Computed values

Compound	Space group	System	Theory	Remark	Result	expt.
Rh$_8$CuNi	#123	at 8 GPa	SevenNet-0 (machine-learned potential)	-	volume 13 Å³/atom	-
In$_3$Sc$_2$N$_5$	#12	-	PBEsol	-	calculated band gap 1.4 eV	-
LuAsO$_3$	#160	-	LDA	-	volume 16 Å³/atom	-
Mg3HgS4	P-43m	-	r²SCAN-L	-	formation energy -1.2 eV/atom	-
Au$_5$Zn$_4$Si	#123	-	vdW-DF-cx	-	calculated band gap 0.0 eV	-
Co$_2$In$_3$Ni$_2$	#160	-	PBEsol	-	density of states within about 0.2 eV of the Fermi level 1.177 states/eV per atom; spin polarisation near the Fermi level -60.27 %; largest spin moment on one atom 1.660 μB	-
Cd$_2$STe	#160	-	r2SCAN	-	calculated band gap 0.4 eV	-
TaPt$_2$Se$_3$Te$_3$	#8	at 8 GPa	HISS	-	calculated band gap 0.0 eV	-
C$_4$H$_4$N$_8$	#14	at 2 GPa	r²SCAN+D3(BJ)	without LO-TO splitting	highest zone-center phonon frequency 3318 cm-1	-
rhombohedral S	R-3	-	r²SCAN+D3(BJ)	-	calculated band gap 2.2 eV	S (orthorhombic, Fddd): band gap = 2.6 eV
Pb3SnMgTe5	R3m	-2% uniaxial strain along [11-20]	LDA	-	mean electron effective mass 0.19 m_e	-
PdSeBr	C2/m	-	vdW-DF-cx	-	calculated smallest direct gap 0.972 eV	-
Cd$_4$Hf$_3$SnO$_{12}$	#2	-1.5% uniaxial strain along [001]	PET-OMat-S (machine-learned potential)	-	volume 13 Å³/atom	-
CrCoGe	P-62m	-	r2SCAN	doubtful: it relaxed to a cell whose proportions differ from the given one's by over 8%	net magnetic moment 1.4 μB/atom	-
C8H7NS2	P21	-	r²SCAN+D4	-	hole mass (harmonic mean over directions) 3.949 m_e	-
Sc$_{10}$CoRu	#2	-	PBEsol	-	density 4.029 g/cm³; mean distance to the nearest neighbour 2.746 Å; lattice constant a 5.729 Å; lattice constant b 6.509 Å; lattice constant c 7.698 Å; mean distance from the Co site to its 8 nearest neighbours 2.696 Å	-
MgHgSn$_2$As$_4$	#82	-	HSE06	-	calculated smallest direct gap 0.434 eV	-
La$_2$MnCo$_3$P$_4$	#115	on the lattice of La2MnIr3P4	HISS	-	calculated band gap 0.0 eV	-
C$_{10}$H$_2$I$_2$O$_2$S$_2$	#14	at 4.5 GPa	rVV10	-	volume 13 Å³/atom	C10H2I2O2S2 (P21/c) at ambient pressure: volume = 16.37 Å³/atom (93 K, diffraction)
CuFeSb	#129	-	rVV10	-	bulk modulus 95 GPa	-
ZrTi$_3$S$_8$	#166	-	HSE06+D3	-	volume 21 Å³/atom	-
ZrSi$_2$O$_6$	#21	at 5 GPa	r2SCAN	-	volume 16 Å³/atom	-
HfTiGe$_2$O$_8$	#82	+1.6% biaxial strain in the (001) plane, other dimensions held	PET-MAD-S 1.6 (machine-learned potential)	-	energy relative to the unstrained cell 9.551 meV/atom; mean in-plane stress, positive in tension 9.334 GPa	-
Fe$_2$Co$_5$Ni$_3$	#156	-	r2SCAN	-	formation energy 0.0 eV/atom	-
Li2RuO3	C2/m	-	PBEsol	-	volume 8 Å³/atom	-
dhcp aluminum	-	-	LDA	without LO-TO splitting	highest zone-center phonon frequency 322 cm-1	-
BaSrPb$_4$O$_6$	#38	-	PBEsol	-	calculated smallest direct gap 1.309 eV	-
NbCoAl	#189	-	SevenNet-l3i5 (machine-learned potential)	doubtful: it relaxed to a cell whose proportions differ from the given one's by over 8%	shear modulus (Hill average) 32.79 GPa; Young's modulus (Hill average) 93.05 GPa; elastic constant C11 246.8 GPa; elastic constant C12 170.7 GPa; elastic constant C13 186.1 GPa; elastic constant C33 185.5 GPa	-
Cu$_2$CdSiTe$_4$	#42	-	B3PW91	-	onset of strong absorption (10 per μm) 2.336 eV; reflectance at 589 nm 31.25 %; refractive index at 589 nm 3.507; extinction coefficient at 589 nm 0.304; refractive index at 193 nm 2.165; extinction coefficient at 193 nm 1.872	-
Sr$_3$Sc$_2$O$_7$	#139	+0.75% biaxial strain in the (001) plane	SOGGA	-	volume 14 Å³/atom	-
LiAlO2	Aem2	-	MS1	doubtful: it includes the strain energy of another functional's geometry	energy relative to the I-42d order 92.33 meV/atom	-
C$_8$H$_4$N$_2$Se$_2$	#14	at 0.5 GPa	rVV10	without LO-TO splitting	highest zone-center phonon frequency 3129 cm-1	-